DFT results

With PET-MAD-S 1.6 (machine-learned potential), we obtain for ordered Sn0.625Si0.375 (P3m1, No. 156) (under an applied pressure of 2 GPa) a volume of 28.2 Å³/atom.
Calculations on AlB3N4 (Imm2) with GFN1-xTB (tight binding) (remark: doubtful: it relaxed to a cell whose proportions differ from the given one's by over 8%) yield a volume of 11.6 Å³/atom.
Calculations on ε-W2C with DFT-PBEsol yield a volume of 12.4 Å³/atom.
Calculations on AlTaS4 (I41md) with DFT-r2SCAN yield a volume of 19.8 Å³/atom.
Calculations on hexagonal K3Sb with revPBE yield a volume of 45.8 Å³/atom. Experiment gives it a volume of 42.02 Å³/atom (diffraction).
Calculations on GaAl2N2As (Imm2, No. 44) with DFT-PBE yield a volume of 14.1 Å³/atom.
Calculations on CdIn2GeO6 (P-6m2) with DFT-r2SCAN yield a volume of 13.1 Å³/atom.
Calculations on HfSn2GeO8 (Pmmm, No. 47) ((100) in-plane biaxial strain of +1.6%) with DFT-PBEsol yield a volume of 11.9 Å³/atom.